DFT results

| formula | symmetry | case | theory | remark | net spin moment [Bohr magnetons per atom] | observed |
|---|---|---|---|---|---|---|
| trigonal BaIrGeO6 | P312 | +2% biaxial strain in (0001), no Poisson relaxation | N12 | - | 0.29 | - |
| Co2Pt | Cmcm | -1.2% uniaxial strain along [100] | HSE | - | 1.50 | - |
| Mn6Bi2P | P-62m | - | GGA-PBEsol | doubtful: it relaxed to a cell whose proportions differ from the given one's by over 8% | 1.73 | - |
| triclinic Ni12AlAgCu2 | P-1 | -1.5% equibiaxial strain in (010) | r²SCAN | - | 0.41 | - |
| rhombohedral CuHfF6 | R-3 | - | PBEsol+SOC | - | 0.12 | - |
| tetragonal LaNiO2 | P4/mmm | - | GGA-PBEsol | - | 0.03 | - |
| tetragonal IrMn | P4/mmm | +1.5% biaxial strain in (001), no Poisson relaxation | HISS | - | 0.20 | - |
| orthorhombic Co6RuNi | Pmm2 | - | r²SCAN | - | 1.48 | - |
| rhombohedral La2FeNiO6 | R-3 | - | SCAN | doubtful: the run may have ended in a false, metastable or unconverged electronic or spin state | 0.40 | - |
| Ir2Co5 | R-3m | +2.25% biaxial strain in the (0001) plane | EV93 | - | 1.41 | - |
| CeNiAl2 | Cmcm | - | r²SCAN | - | 0.20 | - |
| CoSnO3 | R-3 | -3% uniaxial strain along [0001], other dimensions held | r²SCAN | - | 0.60 | - |
| cubic CrIr2Sn | Fm-3m | - | vdW-DF-cx | - | 1.00 | - |
| CuC4N6 | P42/mnm | - | PBEsol+SOC | - | 0.09 | - |
| tetragonal Hf2MnFeIr2Al2 | P-4m2 | - | DFT-LDA | - | 0.10 | - |
| tetragonal CoPt4Cu3 | I4/mmm | - | GGA-PBEsol | - | 0.00 | - |
| BaCaMnO4 | I4mm | +1.5% uniaxial strain along [001] | r²SCAN | - | 0.00 | - |
| tetragonal Sc4NiIn3 | P4/mmm | AFM, alternating (110) planes | SOGGA11 | - | 0.00 | - |
| Co2Al5 | R-3m | spins ferromagnetic | DFT-LDA | - | 0.12 | - |
| face-centered cubic nickel | - | - | WC | - | 0.62 | saturation moment per atom = 0.605 μB (0 K, absolute saturation) |
| rhombohedral ordered Ta0.5Nb0.5VO3 | R3 | AFM, alternating (0001) planes | HSE | - | 0.20 | - |
| rhombohedral Cr2TiZr2N5 | R3m | - | SCAN+rVV10 | - | 0.45 | - |
| MgMnPd2 | R-3m | - | GGA-PBEsol | - | 0.00 | - |
| hexagonal U2Mn3Si | P63/mmc | - | PBEsol+SOC | doubtful | 0.38 | - |
| tetragonal Pt5Ni | P4/mmm | magnetic ordering: ferromagnetic | GGA-PBEsol | doubtful | 0.16 | - |
| orthorhombic MnZnB | Cmmm | - | PBEsol+SOC | - | 0.18 | - |
| orthorhombic MnFe2Al3 | Cmmm | - | OFR2 | - | 0.53 | - |
| orthorhombic TiVCr2N4 | Pmm2 | P = 4.5 GPa | HSE | doubtful | 0.38 | - |
| tetragonal CoNi2Si2 | I4/mmm | - | PBEsol+SOC | - | 0.19 | - |
| L12 FePd3 | Pm-3m | magnetic ordering: ferromagnetic | HSE | - | 1.16 | FePd3 (Pm-3m): saturation moment per atom = 1.09 μB (experimental moment per formula unit) |
| hexagonal LuCo5 | P6/mmm | - | WC | - | 1.18 | - |
| tetragonal SrMnBi2 | I-4m2 | P = 6 GPa | rVV10 | - | 0.00 | - |